CsCl-type ammonium chloride [P-43m, no. 215] was studied in vdW-DF3-opt2, where its isotropic modulus of rigidity equals 15.6 GPa, its isotropic modulus of elasticity E equals 39.5 GPa, its ν (polycrystalline) equals 0.266, its elastic constant C11 equals 48.6 GPa, its elastic constant C12 equals 17.9 GPa and its elastic constant C13 equals 17.9 GPa.
Within vdW-DF3-opt2, sylvanite AuAgTe4 is found to have an isotropic modulus of rigidity of 22.1 GPa, an isotropic modulus of elasticity E of 55.6 GPa, a ν (polycrystalline) of 0.258, an elastic constant C11 of 64.0 GPa, an elastic constant C12 of 31.1 GPa and an elastic constant C13 of 23.0 GPa.
eta-Ni2Ti4O was studied in revPBE, where its isotropic modulus of rigidity equals 71.0 GPa, its isotropic modulus of elasticity E equals 186 GPa, its ν (polycrystalline) equals 0.309, its elastic constant C11 equals 260 GPa, its elastic constant C12 equals 113 GPa and its elastic constant C13 equals 113 GPa. As measured, Ni2Ti4O (phase not stated) has a Young's modulus of 261.9 GPa (reaction phase in brazed joint, nanoindentation).
Within r2SCAN+U+rVV10, CrOCl (chromium(III) oxychloride) [Pmmn, no. 59] is found to have an isotropic modulus of rigidity of 35.7 GPa, an isotropic modulus of elasticity E of 86.6 GPa, a ν (polycrystalline) of 0.212, an elastic constant C11 of 194 GPa, an elastic constant C12 of 34.7 GPa and an elastic constant C13 of 16.3 GPa.
cubic tantalum monocarbide was studied in r2SCAN+D3, where its isotropic modulus of rigidity equals 238 GPa, its isotropic modulus of elasticity E equals 581 GPa, its ν (polycrystalline) equals 0.222, its elastic constant C11 equals 778 GPa, its elastic constant C12 equals 133 GPa and its elastic constant C13 equals 133 GPa. As measured, TaC (Fm-3m) has a shear modulus of 216 GPa (room-temperature experiment of Brown et al. 1966), a Young's modulus of 560 GPa, a Poisson's ratio of 0.24 (face centered cubic), a C11 of 595 GPa (B1, single crystal, ultrasonics) and a C12 of 150 GPa (B1, single crystal, neutron data).
Within LAK, L12 ZrRh3 [Pm-3m] is found to have an isotropic modulus of rigidity of 103 GPa, an isotropic modulus of elasticity E of 264 GPa, a ν (polycrystalline) of 0.275, an elastic constant C11 of 291 GPa, an elastic constant C12 of 147 GPa and an elastic constant C13 of 147 GPa.
Within r2SCAN+D3, 1T-titanium diselenide [P-3m1, no. 164] is found to have an isotropic modulus of rigidity of 26.1 GPa, an isotropic modulus of elasticity E of 63.7 GPa, a ν (polycrystalline) of 0.219, an elastic constant C11 of 121 GPa, an elastic constant C12 of 26.7 GPa and an elastic constant C13 of 13.1 GPa. In experiments on it, the C11 is 120 GPa (trigonal, single crystal, inelastic neutron scattering) and the C12 is 42 GPa (trigonal, single crystal, inelastic neutron scattering).
Within GGA-PBEsol, diamond-cubic Ge [Fd-3m] is found to have an isotropic modulus of rigidity of 48.5 GPa, an isotropic modulus of elasticity E of 117 GPa, a ν (polycrystalline) of 0.210, an elastic constant C11 of 115 GPa, an elastic constant C12 of 43.9 GPa and an elastic constant C13 of 43.9 GPa. Experiment gives it a shear modulus of 56.46 GPa, a Young's modulus of 131.1 GPa (298 K), a Poisson's ratio of 0.278 (diamond cubic, 125 to 375 K), a C11 of 129 GPa (single crystal, 300 K) and a C12 of 48 GPa (single crystal, 300 K).
AlB2-type HfB2 [P6/mmm] was studied in HSE06+D3, where its isotropic modulus of rigidity equals 285 GPa, its isotropic modulus of elasticity E equals 636 GPa, its ν (polycrystalline) equals 0.117, its elastic constant C11 equals 680 GPa, its elastic constant C12 equals 59.7 GPa and its elastic constant C13 equals 127 GPa. Experiment gives it a shear modulus of 228 GPa, a Young's modulus of 500 GPa (AlB2 type) and a Poisson's ratio of 0.12 (AlB2 type).
Within rev-vdW-DF2, CaCu5-type lanthanum pentanickel is found to have an isotropic modulus of rigidity of 60.7 GPa, an isotropic modulus of elasticity E of 160 GPa, a ν (polycrystalline) of 0.315, an elastic constant C11 of 213 GPa, an elastic constant C12 of 114 GPa and an elastic constant C13 of 92.7 GPa. In the lab, it shows a shear modulus of 59.2 GPa (ultrasound), a Young's modulus of 162.8 GPa (0 K, resonant ultrasound), a Poisson's ratio of 0.31 (ultrasound), a C11 of 190 GPa (hexagonal), a C12 of 96.9 GPa (hexagonal) and a C13 of 84.8 GPa (hexagonal).
Within rev-vdW-DF2, KAl3(SO4)2(OH)6 [R-3m] is found to have an isotropic modulus of rigidity of 53.0 GPa, an isotropic modulus of elasticity E of 125 GPa, a ν (polycrystalline) of 0.179, an elastic constant C11 of 186 GPa, an elastic constant C12 of 47.5 GPa and an elastic constant C13 of 26.7 GPa.
Within BLYP, V6BaO11 [P63/mmc, no. 194] is found to have an isotropic modulus of rigidity of 86.3 GPa, an isotropic modulus of elasticity E of 222 GPa, a ν (polycrystalline) of 0.284, an elastic constant C11 of 317 GPa, an elastic constant C12 of 138 GPa and an elastic constant C13 of 103 GPa.
Within optB88-vdW, BaMgF4 [Cmc21] is found to have an isotropic modulus of rigidity of 32.3 GPa, an isotropic modulus of elasticity E of 82.2 GPa, a ν (polycrystalline) of 0.271, an elastic constant C11 of 136 GPa, an elastic constant C12 of 35.6 GPa and an elastic constant C13 of 64.9 GPa. In the lab, BaMgF4 (Cmc21) shows a shear modulus of 33.18 GPa (orthorhombic, 293 K, Hill average of measured single-crystal constants, ultrasonic pulse) and a Poisson's ratio of 0.269 (orthorhombic, 293 K, Hill average of single-crystal constants, ultrasonic pulse).
Within B3LYP, ZrSiO4 (zirconium orthosilicate) [I41/amd, no. 141] is found to have an isotropic modulus of rigidity of 105 GPa, an isotropic modulus of elasticity E of 271 GPa, a ν (polycrystalline) of 0.291, an elastic constant C11 of 397 GPa, an elastic constant C12 of 59.5 GPa and an elastic constant C13 of 150 GPa. In the lab, it shows a shear modulus of 98.5 GPa (zircon, 293 K, resonant ultrasound spectroscopy), a Young's modulus of 195 GPa (zircon, 298 K), a Poisson's ratio of 0.25 (zircon, 298 K), a C11 of 423.7 GPa (zircon, single crystal, nonmetamict), a C12 of 70.3 GPa (ultrasonic pulse superposition and phase comparison) and a C13 of 154.2 GPa (zircon, single crystal, set ii of three).
Within GGA-PBE, cubanite (CuFe2S3) [Pnma] is found to have an isotropic modulus of rigidity of 22.9 GPa, an isotropic modulus of elasticity E of 61.5 GPa, a ν (polycrystalline) of 0.341, an elastic constant C11 of 109 GPa, an elastic constant C12 of 48.4 GPa and an elastic constant C13 of 44.6 GPa.
Within PBE+D3, rock-salt calcium telluride [Fm-3m, no. 225] is found to have an isotropic modulus of rigidity of 26.5 GPa, an isotropic modulus of elasticity E of 65.4 GPa, a ν (polycrystalline) of 0.236, an elastic constant C11 of 99.3 GPa, an elastic constant C12 of 12.3 GPa and an elastic constant C13 of 12.3 GPa.